Computed values

GGA-PBEsol predicts that orthorhombic barium indate ((001) plane strained biaxially by +1%, remaining dimensions unchanged) has a strain energy of 2.271 meV per atom and a half-trace of the in-plane stress tensor (compression negative) of 2.302 GPa.

HSE06 hybrid DFT gives LiRbGeF6 (#149) a calculated minimum direct band gap of 8.707 eV.

DFT-LDA predicts that PbZnKCs (#40) (remark: doubtful: it includes the strain energy of another functional's geometry) has a heat of formation of -0.13 eV per atom.

r2SCAN meta-GGA gives ordered GaP0.6As0.4 (#5) a cell parameter a of 12.37 Å, a lattice parameter b of 5.534 Å, a unit-cell parameter c of 8.747 Å, a calculated density of 4.637 g/cm3, a mean NN distance of 2.379 Å and a lattice angle β of the conventional cell of 135.0 degrees.

rev-vdW-DF2 predicts that arsenic trioxide (#160) (remark: doubtful: it relaxed to a cell whose proportions differ from the given one's by over 8%) has an average volume per atom of 17.9 Å³ per atom. Experimentally, As2O3 (P21/c) has a volume of 15.30 Å³/atom (diffraction).

GGA-PBEsol gives InAu2Mn (#47) a DOS near E_F (about ±0.4 eV) of 0.520 states/eV per atom, a largest atomic spin magnetic moment of 3.761 μB, a magnetocrystalline anisotropy energy density (positive for an easy axis) of -0.595 MJ/m³ and an orbital part of the moment on the most strongly magnetic element of -0.011 μB.

SCAN+rVV10 predicts that WTiRb2N4 (#82) ((001) plane strained biaxially by +2%, remaining dimensions unchanged) has a m_e* of 0.51 m₀.

sX-LDA predicts that Ti3S4Te2 (#164) ((0001) in-plane biaxial strain of -2.25%) has a calculated E_g of 0.00 eV.

r2SCAN meta-GGA predicts that BaPt2Ge (P63/mmc) has a heat of formation of -0.76 eV per atom.

GGA-PBEsol gives MoTaBa2O6 (#225) (under an applied pressure of 10 GPa) a DOS near E_F (about ±0.2 eV) of 0.377 states/eV per atom.

HSE06 hybrid DFT gives aluminum arsenate (#20) ((001) in-plane biaxial strain of -1%) an average volume per atom of 15.8 Å³ per atom. Experiment gives unstrained AlAsO4 (P3121) a volume of 13.63 Å³/atom (293 K, diffraction).

DFT-LDA gives ordered AlTe0.5S0.5 (#123) (in the Hg2TeS lattice) a DOS near E_F (about ±0.2 eV) of 0.395 states/eV per atom and an average Fermi velocity of 8.073 10⁵ m/s.